Calculated properties

Compound	Space group	Theory	Volume [Å³/atom]	measured
TlSrPS4	No. 11	r²SCAN+rVV10	26	TlSrPS4 (Pnma): volume = 25.50 Å³/atom (293 K, diffraction)
Li7PbSi2	No. 65	DFT (r2SCAN)	16	-
MgHgCd	No. 99	DFT (PBEsol)	21	-
Na2CoTe2F	P-3m1	r²SCAN+rVV10	20	-
3R-NbS2	R3m	r²SCAN+rVV10	20	-
Rb2LiCl3	No. 129	r²SCAN+rVV10	27	-
Al4SiC4	No. 87	DFT (r2SCAN)	12	Al4SiC4 (P63mc): volume = 11.20 Å³/atom (298 K, diffraction)
LiIrB	No. 70	DFT (r2SCAN)	12	volume = 12.21 Å³/atom (diffraction)
CaPbI4	Pmma	optB86b-vdW	42	-
TlCuThTe2Se	No. 63	r²SCAN+rVV10	30	-
Li2InSn	No. 123	r²SCAN+rVV10	19	-
KMg4BiAs2	No. 99	DFT (r2SCAN)	27	-
Hf3ZnC2	P-3m1	DFT (PBE)	15	-
TaGeAs	P4/nmm	DFT (r2SCAN)	17	-
PbWO4	No. 141	DFT (r2SCAN)	17	PbWO4 (I41/a): volume = 14.91 Å³/atom (1 K, diffraction)
Cs2HAsO4·2H2O	No. 14	r²SCAN+rVV10	14	volume = 14.18 Å³/atom (100 K, diffraction)